[r²SCAN] HfTaS2Se2, free-standing 2D crystal (remark: doubtful): work function = 4.91 eV
[r²SCAN] Cu8Sb (copper antimonide), (110)-cut slab, ~11 Å thick, outermost Cu replaced by Ag: work function = 4.58 eV
[r²SCAN] BaCoTaO5 (barium cobalt tantalum oxide) (space group C2/c), (010) facet, film 9.5 angstroms in thickness: electron affinity = 4.42 eV
[GGA-PBEsol] ordered W0.75Mo0.25N (space group Pmn21), neutral B in an interstitial position, 32-atom host supercell: density of states within about 0.4 eV of the Fermi level = 0.416 states/eV per atom
[HSE06] intermetallic MgScGa (space group P31m), neutral Sc vacancy defect, 27-atom cell, μi = μi(pure element) (remark: doubtful: it includes the strain energy of another functional's geometry): formation energy = 2.94 eV
[r2SCAN+rVV10] MnPd2O6 (manganese palladium oxide) (space group P-31m), neutral O vacancy defect, 27-atom cell, μi = μi(pure element): formation energy = 2.20 eV
[r2SCAN+D3(BJ)+SOC] intermetallic MgLa14Bi (space group P4/mmm), neutral Bi antisite on the La site (site 4 of 5), 32-atom host supercell: density of states within about 0.4 eV of the Fermi level = 1.326 states/eV per atom
[PET-OMAD-S (machine-learned potential)] intermetallic Ir3Rh2Cu2 (space group Imm2): bulk modulus = 278 GPa
[HISS] YAgS2 (yttrium silver sulfide), (001)-cut slab, thickness ≈ 12 Å, indices referred to the ordered cell, O substituted for the outermost S: electron affinity = 1.87 eV
[LDA] intermetallic MgScNi (space group P-62m), (10-10) facet, film 12.1 angstroms in thickness: density of states within about 0.2 eV of the Fermi level = 0.898 states/eV per atom
[optB88-vdW] Ba5Au2O8 (space group I4/mmm), neutral O vacancy, 30-atom cell, from the pure elements: formation energy = 2.94 eV
[HISS] K3H2F (space group Immm): theoretical band gap = 5.36 eV
[r2SCAN+D3(BJ)] ZrTaSnSe6 (zirconium tantalum tin selenide) (space group Cm): density of states within about 0.2 eV of the Fermi level = 0.240 states/eV per atom
[MACE-MPA-0 (machine-learned potential)] intermetallic Hf3TiCr2Ir2 (space group I4mm): bulk modulus = 154 GPa
[LDA] TiCrIrZn (space group F-43m), (110) surface, 4.3 Å film (remark: doubtful: it includes the strain energy of another functional's geometry): surface energy = 2.37 J/m²
[HSE06] CaLaAgSi3 (calcium lanthanum silver silicide) (space group Fmmm), neutral La vacancy defect, 24-atom host supercell: density of states within about 0.4 eV of the Fermi level = 0.240 states/eV per atom
[HISS] La2AgF8 (lanthanum silver fluoride) (space group C2/m), (010) facet, film 11.3 angstroms in thickness: density of states within about 0.2 eV of the Fermi level = 0.425 states/eV per atom
[BEEF-vdW] Ta4MoS3Se7 (space group Cm), P substituting for S (site 3 of 3), 1 in 9: density of states within about 0.4 eV of the Fermi level = 0.545 states/eV per atom
[r²SCAN] Ti2W5C3N4 (space group P3m1): density of states within about 0.4 eV of the Fermi level = 0.356 states/eV per atom
[HISS+SOC] cubic BaF2 (space group Fm-3m), (110) facet, film 4.3 angstroms in thickness: theoretical smallest direct gap = 8.443 eV [measured: bulk BaF2 (Fm-3m): smallest direct gap = 11.0 eV (far-UV reflectance)]
[HSE06] Y6Bi5Te (yttrium bismuth telluride) (space group C2/m) (remark: doubtful: it includes the strain energy of another functional's geometry): formation energy = -1.24 eV per atom
[HSE06] Ga7P4AsSb2 (space group Cm), neutral Li in an interstitial position, 28-atom host supercell: theoretical widest gap near the Fermi level = 1.109 eV, theoretical gap between filled and empty levels = 0.000 eV
[GGA-PBEsol] intermetallic V3Cr2Al2 (space group R-3m), (11-20) facet, film 10.5 angstroms in thickness: net magnetic moment = 0.20 μB per atom
[GGA-PBEsol] Ba3In2O4S2 (space group I4/mmm): elastic constant C13 = 33.87 GPa, elastic constant C33 = 105.5 GPa, elastic constant C44 = 24.97 GPa, Poisson's ratio (Hill average) = 0.304, longitudinal speed of sound in a polycrystal = 4.487 km/s, transverse speed of sound in a polycrystal = 2.380 km/s